- CsLiO (space group P4/nmm): DFT-PBEsol V/N 18 Å3/atom
- TiAu2Al (space group Fm-3m): PET-OMAD-S (machine-learned potential) V/N 16 Å3/atom
- W6MoSn (space group Pm-3): r2SCAN+SOC V/N 16 Å3/atom
- chalcopyrite CuGaS2 (space group I-42d), -1.5% isotropic strain within the (001) plane: DFT-HSE06 V/N 19 Å3/atom [experiment: unstrained CuGaS2 (I-42d): volume 18.75 Å³/atom (diffraction)]